First-principles data

## Ta4NbVN6 (P-6)
r2SCAN results
volume: 11.0 Å³ per atom

## Ga3NPSb (P3m1), +2.25% shear strain between [0001] and [11-20]
r2SCAN results
mean distance to the nearest neighbour: 2.210 Å
shortest distance from Sb to its first shell of neighbours: 2.526 Å
longest distance from Sb to its first shell of neighbours: 2.698 Å

## ZrNiAgAl (P-3m1)
HSE06 results
theoretical band gap: 0.00 eV

## vanadium metal (V) (Fd-3m)
OFR2 results
volume: 13.5 Å³ per atom
experimental value: V (Im-3m): volume = 13.88 Å³/atom (diffraction)

## MgBePb2P4 (I-4)
LDA results
volume: 22.9 Å³ per atom

## ordered Hf1.5Zr0.5BiP (P3m1)
PET-OMAD-S (machine-learned potential) results
energy of formation: -0.93 eV per atom

## TiVB4 (Immm)
PET-OMat-S (machine-learned potential) results
remark: without LO-TO splitting
top optical phonon: 903 cm⁻¹

## Ta3VPt4 (I4/mmm)
HSE06 results
bulk modulus: 270 GPa